orthorhombic CsPbBr3 (Pnma) / MS2 / C33 21.3 GPa / C44 5.7 GPa / C66 6.6 GPa
hcp Tm (P63/mmc) / vdW-DF2 / C33 88.2 GPa / C44 27.4 GPa / C66 27.6 GPa; vs measured: C33 81.5 GPa (ultrasonic velocities at room temperature), C44 28.2 GPa (ultrasonic velocities at room temperature)
zircon-type ErVO4 / r2SCAN+D4 / C33 340 GPa / C44 51.8 GPa / C66 20.6 GPa; vs measured: C33 313 GPa (Brillouin scattering), C44 50.1 GPa (Brillouin scattering), C66 17.7 GPa (Brillouin scattering)
Cu3SbSe4 (I-42m) / r2SCAN+D4 / C33 86.9 GPa / C44 33.1 GPa / C66 31.5 GPa
yttrium gallium garnet (Y3Ga5O12) / DFT (LDA) / C33 298 GPa / C44 92.8 GPa / C66 92.8 GPa; vs measured: C44 95.5 GPa (garnet)
YB6 (Pm-3m) / r2SCAN0 / C33 497 GPa / C44 33.4 GPa / C66 33.4 GPa
rock salt BaSe (Fm-3m, cubic) / DFT (PBE) / C33 80.1 GPa / C44 15.7 GPa / C66 15.7 GPa
rock salt KF / MS2 / C33 72.1 GPa / C44 13.3 GPa / C66 13.3 GPa; vs measured: C44 12.32 GPa (cubic, single crystal, 295 K)
cubic EuTiO3 / BLYP / C33 299 GPa / C44 91.2 GPa / C66 91.2 GPa; vs measured: C44 116.3 GPa (cubic perovskite, single crystal, 288 K, resonant ultrasound spectroscopy)
BaV2O6·H2O (P2_12_12_1, orthorhombic) / r2SCAN+D3 / C33 33.1 GPa / C44 18.8 GPa / C66 27.9 GPa
post-perovskite CaPtO3 / rVV10 / C33 296 GPa / C44 64.9 GPa / C66 79.2 GPa
hexagonal WC (P-6m2, hexagonal) / r2SCAN0 / C33 1106 GPa / C44 354 GPa / C66 276 GPa; vs measured: C33 972 GPa (single crystal, ultrasonic pulse-echo), C44 328 GPa (single crystal)
NaCaB5O6(OH)6·5H2O (P-1) / vdW-DF3-opt2 / C33 70.4 GPa / C44 20.3 GPa / C66 15.1 GPa
ZrGeO4 (I41/a) / HSE06+D3 / C33 351 GPa / C44 85.8 GPa / C66 109 GPa
CoP (Pnma) / rev-vdW-DF2 / C33 326 GPa / C44 116 GPa / C66 119 GPa
mullite-type BiMn2O5 / DFT (PBE) / C33 257 GPa / C44 74.2 GPa / C66 65.1 GPa